{"compound": "(211) Ca₆GaAsO₂ surface", "space_group": "Fm-3m", "method": "r2SCAN", "E_surf [J m-2]": 0.90}
{"compound": "Li₂P₂S₆", "space_group": "C2/m", "method": "r²SCAN+D4", "magnetization M [Bohr magnetons per atom]": 0.00}
{"compound": "Zr3Cu2As2Te2", "space_group": "P-3m1", "method": "PBEsol, with faces that PET-OMat relaxed and DFT didn't", "nanoparticle formation energy at a size of 5 nm, from slabs relaxed only with a machine-learned interatomic potential [eV per atom]": -0.543}
{"compound": "LiScO2", "space_group": "R-3m", "method": "r2SCAN", "theoretical smallest direct band-gap energy Eg,dir [eV]": 5.23}
{"compound": "CsLa₂Au₃Ge₃", "space_group": "P-6m2", "method": "PBE", "E_f [eV per atom]": -0.64}
{"compound": "MnICl", "space_group": "Pmmn", "method": "r²SCAN+rVV10", "cell volume per atom [A^3/atom]": 29.7}
{"compound": "NV⁻ in 3C-SiC with cap Ge+Ge at (0, +0.6, 0)% strain, 2.955% ¹³C and 0.5% ²⁹Si", "method": "r²SCAN hyperfine tensors in a cluster-correlation expansion", "Ramsey dephasing time [µs]": 1.08, "Hahn-echo decay time [ms]": 1.38}
{"compound": "BaGeSi₃O₉", "space_group": "P6₃", "method": "r2SCAN", "cell volume per atom [A^3/atom]": 13.5}
{"compound": "SnGeO3", "space_group": "R-3", "system": "(0001) surface", "method": "HSE06, with the vacuum from r²SCAN+rVV10", "HSE06-calculated ionization energy (IE) [eV]": 4.95, "hybrid-functional (HSE06) electron affinity at the most stable facet [eV]": 2.35}
{"compound": "GaInAs₂ system at a strain level of −1.2 percent", "method": "VASP (HSE06, coarse mesh)", "second-order radiative rate coefficient B [10⁻¹⁰ cm³/s]": 1.30, "log₁₀ Cn (direct Auger) [cm⁶/s]": -29.50, "log10(direct Auger coefficient Cp) [cm⁶/s]": -27.73, "lowest X- or L-valley energy relative to the Γ conduction-band minimum [eV]": 0.557}
{"compound": "ZrNi₂P₂", "space_group": "P-3m1", "method": "r2SCAN", "crystallographic density Dx [g/cm^3]": 6.28, "formation energy ΔEcp relative to the most competing phases [meV/atom]": 11, "cohesive energy [eV per atom]": 5.35, "density of states at the Fermi energy [per eV per atom]": 0.72}
{"compound": "BaYSb", "space_group": "I4/mmm", "method": "r²SCAN+rVV10", "E_f [eV per atom]": -1.04}
{"compound": "Ni₂SbTe₂", "space_group": "Amm2", "method": "r2SCAN", "cell volume per atom [A^3/atom]": 21.2, "experiment": "Ni2SbTe2 (P63/mmc): volume = 20.63 Å³/atom (diffraction)"}
{"compound": "Hf6Hg4C5", "space_group": "P-3m1", "method": "r2SCAN", "theoretical E_gap [eV]": 0.00}
{"compound": "Co5Ir3P4", "space_group": "P-42m", "method": "PBE", "cell volume per atom [A^3/atom]": 12.8}
{"compound": "YbCuBi", "space_group": "P63mc", "method": "HSE06", "theoretical E_gap [eV]": 0.00}
{"compound": "Th2N2BrCl", "space_group": "P4mm", "method": "r2SCAN", "cell volume per atom [A^3/atom]": 20.6}
{"compound": "La₂SbCl₂", "space_group": "R-3m", "method": "vdW-DF3-opt2", "crystallographic density Dx [g/cm^3]": 5.00, "density of states at the Fermi energy [per eV per atom]": 0.464}
{"compound": "Ir₄Cd₂B₃", "space_group": "Amm2", "method": "r²SCAN+rVV10", "E_f [eV per atom]": -0.21}
{"compound": "TaMoN", "space_group": "P4/nmm", "method": "r2SCAN", "magnetization M [Bohr magnetons per atom]": 0.00}
{"compound": "UVO₅F", "space_group": "C2/m", "method": "r2SCAN", "E_f [eV per atom]": -2.87}
{"compound": "Si: the Si(001) surface with 1 As, 1 P, 1 Si and 2 H added, structure f2236c", "method": "Our DFT code (PBEsol)", "E − E_start [eV]": -0.40}
{"compound": "NaHf₄IrBi₂", "space_group": "I4/mcm", "method": "r2SCAN", "magnetization M [Bohr magnetons per atom]": 0.00}
{"compound": "K₂Mg(SeO₃)₂", "space_group": "R-3m", "method": "HSE06", "theoretical E_gap [eV]": 6.08}
{"compound": "Rh(100) exposed to Cu at a flux of 0.05 ML/s at 310 K", "method": "VASP (PBE)", "step-down diffusion barrier [eV]": 0.402, "log10 island density (cm^-2)": 12.93, "fraction of the seed layer still exposed at 1 ML [%]": 7.34, "atoms embedded in the seed layer by exchange [%]": 0.0}
{"compound": "CuGaSe₂:P ([P] = 10^20.2 cm⁻³, growth temperature 950 °C, anion share 0, Cu share 0.4)", "method": "Our DFT code (r²SCAN)", "remark": "in holes, at the solubility limit", "log10 of the doping limit per cubic centimeter": 20.51}
{"compound": "LaPtGe₃", "space_group": "I4mm", "method": "PBE", "magnetization M [Bohr magnetons per atom]": 0.00}
{"compound": "LiHS", "space_group": "P4/nmm", "method": "r²SCAN+rVV10", "magnetization M [Bohr magnetons per atom]": 0.00}
{"compound": "Zr₂GeSb₃", "space_group": "Pmc2₁", "method": "r2SCAN", "magnetization M [Bohr magnetons per atom]": 0.00}
{"compound": "(001) Nb₅AuSb₂ surface", "space_group": "P-4m2", "method": "RPBE", "RPBE adsorption energy of N [eV]": -1.30}
{"compound": "Dy₃IrPt₂Sn₃", "space_group": "P-62m", "method": "r2SCAN", "E_f [eV per atom]": -1.14}
{"compound": "LaUTe₂", "space_group": "P4/mmm", "method": "r2SCAN", "cell volume per atom [A^3/atom]": 32.9}